Computed values

MACE-MPA-0 (machine-learned potential) predicts that CdLuCsBr6 (P312, no. 149) has a volume of 42.5 Å³ per atom.
HSE06 hybrid DFT predicts that HgK2Se (Fm-3m, no. 225) has an energy of formation of -0.83 eV per atom.
Measurements on unstrained CO2 (Pa-3) find a volume of 14.82 Å³/atom (150 K, diffraction). r2SCAN meta-GGA predicts that carbon dioxide (C2, no. 5) ((001) in-plane biaxial strain of -3%) has a volume of 8.8 Å³ per atom.
GGA-PBEsol gives MoGeSi (C2/m, no. 12) a calculated band gap of 0.00 eV.
GGA-PBEsol gives ZnSc2GeN4 (I-4, no. 82) ((110) in-plane biaxial strain of +1.6%) a calculated smallest direct gap of 2.787 eV.
SevenNet-l3i5 (machine-learned potential) gives ZnLaCoAl2 (P4/mmm) an elastic constant C44 of 19.12 GPa, a Poisson's ratio (Hill average) of 0.307, a longitudinal speed of sound in a polycrystal of 4.844 km/s, a transverse speed of sound in a polycrystal of 2.557 km/s and an elastic Debye temperature of 319.3 K.
DFT-LDA predicts that PbFe2Ca3O9 (P-3m1, no. 164) has a density of states within about 0.4 eV of the Fermi level of 0.297 states/eV per atom, a spin polarisation near the Fermi level of -68.06 % and a largest spin moment on one atom of 2.200 μB.
r2SCAN meta-GGA predicts that W7Cr2V3 (Immm, no. 71) ((100) in-plane biaxial strain of +3.6%) has a lattice constant a of 4.191 Å, a lattice constant b of 6.359 Å, a lattice constant c of 13.47 Å, a density of 14.29 g/cm³, a mean distance to the nearest neighbour of 2.621 Å and a shortest distance from Cr to its first shell of neighbours of 2.617 Å.
r2SCAN meta-GGA predicts that Sn8AuAg (C222, no. 21) ((100) in-plane biaxial strain of -2%) (remark: doubtful) has an energy relative to the unstrained cell of 5.199 meV/atom.
MACE-MPA-0 (machine-learned potential) predicts that Ta2Hf3Sc (P-62m, no. 189) (remark: doubtful: the cell is unstable against strain in DFT) has a shear modulus (Hill average) of 30.99 GPa, a Young's modulus (Hill average) of 85.74 GPa, an elastic constant C11 of 157.0 GPa, an elastic constant C12 of 120.5 GPa, an elastic constant C13 of 85.68 GPa and an elastic constant C33 of 205.5 GPa.
In experiments on MgZnO2 (alloy, P63mc), the band gap is 4.5 eV (film). vdW-DF3-opt1 predicts that MgZnO2 (I41/amd) (at 7.5 GPa) has a calculated smallest direct gap of 3.458 eV.
Measurements on unstrained GaS (P63/mmc) find a volume of 21.57 Å³/atom (diffraction). rev-vdW-DF2 predicts that gallium(II) sulfide (R3m, no. 160) ((0001) in-plane biaxial strain of +3%) has a volume of 22.6 Å³ per atom.
GGA-PBEsol gives LiMgAlO3 (Imm2) a volume of 8.3 Å³ per atom.
vdW-DF3-opt1 gives Ir4SeS3F4 (R3m, no. 160) a hole mass (harmonic mean over directions) of 0.940 m_e and an energy of mixing from IrSF and IrSeF in the R3m structure of -0.245 meV/atom.
HSE06 hybrid DFT gives ZnPtBaGe2 (I-4m2, no. 119) an energy of formation of -0.60 eV per atom.
r2SCAN+D3(BJ) gives Ru3WC4 (R3m, no. 160) a density of states within about 0.2 eV of the Fermi level of 0.455 states/eV per atom.
SevenNet-l3i5 (machine-learned potential) gives AlRhRuNb (I-4m2, no. 119) (remark: without LO-TO splitting) a top optical phonon of 277 cm⁻¹.
HSE06 hybrid DFT gives Al2InN3 (Imm2, no. 44) a calculated band gap of 2.92 eV.
DFT-LDA gives PbSrAs (Cmcm, no. 63) a density of states within about 0.2 eV of the Fermi level of 0.387 states/eV per atom.
HSE06 hybrid DFT gives CaTiIr2 (P4/mmm) (remark: doubtful: it includes the strain energy of another functional's geometry) an energy of formation of -0.72 eV per atom.
PET-MAD-S 1.6 (machine-learned potential) predicts that KCsSb2STe2Se (P1, no. 1) has a bulk modulus of 11 GPa.
r2SCAN50 predicts that InTlAg2I4 (P2/m, no. 10) has a calculated smallest direct gap of 4.684 eV.
HSE06 hybrid DFT predicts that Ru2FeNb9 (C2/m, no. 12) has a calculated band gap of 0.00 eV.
GGA-PBEsol predicts that NbIr2Ga (I4/mmm) has a lowest optical phonon at the zone centre (negative if imaginary) of 118.0 cm⁻¹.